Simulation summary

compound, space group, system, functional, result, experimental value
NiLiO₂, No. 141, -, PBE, lattice constant a 4.008 Å; lattice constant c 8.336 Å; density 4.843 g/cm³; mean distance to the nearest neighbour 1.922 Å; shortest distance between two atoms 1.892 Å, NiLiO2 (R-3m): density = 4.78 g/cm³
ordered Ge₀.₆₂₅Si₀.₃₇₅, No. 8, "substitutional Al on the Ge site (Al_Ge) (site 3 of 5), 1 out of 20", PBE, lattice constant a 14.86 Å; lattice constant b 3.973 Å; lattice constant c 6.894 Å; mean distance from the doped site to its 4 nearest neighbours 2.455 Å; change in volume per atom 0.211 %, -
Nb₂LiNaO₆, No. 146, -, PBEsol, lattice constant a 5.273 Å; lattice constant c 14.81 Å, -
GeSi₂C₂Sn, No. 156, "substitutional N on the C site (N_C) (next to 1 Si), dopant: N, 25%", PBE, lattice constant a 3.402 Å; lattice constant c 10.13 Å; mean distance from the doped site to its nearest neighbour 1.744 Å; change in volume per atom 7.200 %, -
Zn₂NCl, No. 156, "substitutional C on the N site (C_N), ε_biaxial = +2%, strain plane (0001) in the ordered-cell basis, C doping level 11.1%", PBE+D3(BJ), lattice constant a 3.513 Å; lattice constant c 6.439 Å; mean distance from the doped site to its 4 nearest neighbours 2.009 Å; change in volume per atom 0.589 %, -
ordered Ge₀.₅Si₂.₅N₄, No. 82, "substitutional Sb on the Si site (Sb_Si) (site 2 of 2), 1 out of 10", LDA, lattice constant a 6.548 Å; lattice constant c 6.661 Å; mean distance from the doped site to its 4 nearest neighbours 2.092 Å; change in volume per atom 4.790 %, -
InAgLi₂, No. 216, -, r2SCAN, lattice constant a 6.532 Å, a = 6.572 Å (diffraction)
TiHf₃CN₃, No. 160, "substitutional B on the N site (B_N) (site 1 of 3), dopant: B, 8.33%", PBE, lattice constant a 3.200 Å; lattice constant c 31.16 Å; mean distance from the doped site to its 6 nearest neighbours 2.250 Å; change in volume per atom 1.076 %, -
MoO₃-II, -, "substitutional H on the O site (H_O) (site 2 of 3), 1 out of 24", r2SCAN+rVV10, lattice constant a 3.741 Å; lattice constant b 3.705 Å; lattice constant c 7.319 Å; mean distance from the doped site to its 2 nearest neighbours 1.924 Å; change in volume per atom -0.317 %, -
CoPdO₂ delafossite, -, -, PBEsol, lattice constant a 2.813 Å; lattice constant c 17.63 Å; density 8.136 g/cm³; mean distance to the nearest neighbour 1.909 Å; mean distance from Pd to its 2 nearest neighbours 1.983 Å, "a = 2.831, c = 17.746 Å (delafossite 3R, hexagonal setting, powder X-ray diffraction)"
BaSrMgTeO6, F-43m, "N substituting for O, 16.7% N", PBEsol, lattice constant a 8.066 Å; mean distance from the doped site to its 2 nearest neighbours 2.050 Å; change in volume per atom 1.917 %, -
Hg3Zn2SeTe4, Cm, -, PBE, lattice constant a 23.45 Å; lattice constant b 4.493 Å; lattice constant c 6.398 Å; density 6.766 g/cm³; mean distance to the nearest neighbour 2.688 Å; β of the conventional cell 105.8 °, -
BiRuO3, R3c, -, PBE, lattice constant a 5.786 Å; lattice constant c 12.75 Å; density 9.653 g/cm³; mean distance to the nearest neighbour 2.126 Å; mean distance from Ru to its 6 nearest neighbours 2.070 Å, -
ordered In₀.₂₅Al₀.₇₅, No. 47, -, PBE, lattice constant a 2.999 Å; lattice constant b 3.898 Å; lattice constant c 6.707 Å; density 4.145 g/cm³; mean distance to the nearest neighbour 2.882 Å; shortest distance between two atoms 2.842 Å, -
CsAgO, I4/mmm, "Cl substituting for O, 1 in 12", PBEsol, lattice constant a 10.25 Å; lattice constant c 6.192 Å; mean distance from the doped site to its 2 nearest neighbours 2.361 Å; change in volume per atom 3.176 %, -
Sc5GaN6, P2/m, -, PBE, lattice constant a 5.513 Å; lattice constant b 3.169 Å; lattice constant c 7.752 Å; density 4.643 g/cm³; mean distance to the nearest neighbour 2.222 Å; mean distance from Ga to its 6 nearest neighbours 2.225 Å, -